C7H7ClN2S (P-1): calculated and measured properties

Volume: measured: 11.51 Å³/atom (100 K, diffraction) | calculated: r²SCAN+rVV10 11.11 Å³/atom